Calculated properties

We ran LDA on ScIn2Ga2N5 in Cm, monoclinic and found that its calculated largest Eg near the Fermi energy is 1.108 eV and its calculated E_gap (HOMO-LUMO) is 1.108 eV.
When an Al-for-Ga substitution (AlGa) (site 3 of 4) in ordered GaTe0.25Se0.75 in Pmn2_1, orthorhombic (substitution level 1/16) is calculated with HSE06+D3(BJ), the calculated largest Eg near the Fermi energy is 1.442 eV and the calculated E_gap (HOMO-LUMO) is 1.442 eV.
When an O-for-N substitution (ON) (site 2 of 3) in GaAl5N5P in R3, rhombohedral (substitution level 1/10) is calculated with r²SCAN0 (remark: doubtful), the calculated largest Eg near the Fermi energy is 2.353 eV.
We ran LDA on Al6Ge5 in R-3c, rhombohedral and found that its calculated largest Eg near the Fermi energy is 0.377 eV and its calculated E_gap (HOMO-LUMO) is 0.377 eV.
When Au substituting for Li in LiNbO2 in P63/mmc (1 in 8) is calculated with B3PW91, the calculated largest Eg near the Fermi energy is 2.029 eV and the calculated E_gap (HOMO-LUMO) is 2.029 eV.
We ran r²SCAN+D3(BJ)-ATM on a P-for-S substitution (PS) (site 1 of 3) in Ba2HfS4 in P2_1/m, monoclinic (substitution level 1/16) and found that its calculated largest Eg near the Fermi energy is 1.628 eV and its calculated E_gap (HOMO-LUMO) is 0.698 eV.
We ran r2SCAN on a neutral B interstitial (B_i) in Al2BAs3 in Imm2, orthorhombic (periodic cell with 30 atoms) and found that its calculated largest Eg near the Fermi energy is 0.810 eV and its calculated E_gap (HOMO-LUMO) is 0.000 eV.
We ran HSE06+D3 on Ti substituting for Ni in O1-NiO2 in P-3m1 (1 in 9) and found that its calculated largest Eg near the Fermi energy is 2.592 eV and its calculated E_gap (HOMO-LUMO) is 2.592 eV.
When an In-for-Cd substitution (InCd) in alpha-CdP2 (substitution level 1/8) is calculated with r²SCAN+SOC (remark: doubtful: the k-points may have missed a band edge, or a crossing of bands), the calculated largest Eg near the Fermi energy is 1.566 eV. When undoped CdP2 (P43212) is measured, the band gap is 2.02 eV (single crystal, 293 K).
We ran DD-RSH-CAM on Ge7Si5 in Pm, monoclinic and found that its calculated largest Eg near the Fermi energy is 0.923 eV and its calculated E_gap (HOMO-LUMO) is 0.923 eV.
We ran PBEsol on Zr2TiNi4Sb4 in I-42m and found that its calculated largest Eg near the Fermi energy is 0.503 eV and its calculated E_gap (HOMO-LUMO) is 0.503 eV.
We ran BEEF-vdW on a neutral O monovacancy (VO) (next to 4 In) in ordered In1.5Al0.5O3 in P-6m2, hexagonal (periodic cell with 30 atoms) and found that its calculated largest Eg near the Fermi energy is 1.599 eV and its calculated E_gap (HOMO-LUMO) is 1.599 eV.